First-principles data

| Formula | Symmetry | Case | measured | Method | Calculated direct band gap [eV] |
|---|---|---|---|---|---|
| cubic trilithium antimonide (Li3Sb) | Fm-3m | [001]–[110] shear strain: +5.4% | Li3Sb (Fm-3m): smallest direct gap = 3.1 eV (film, optical) | LDA (VWN) | 1.958 |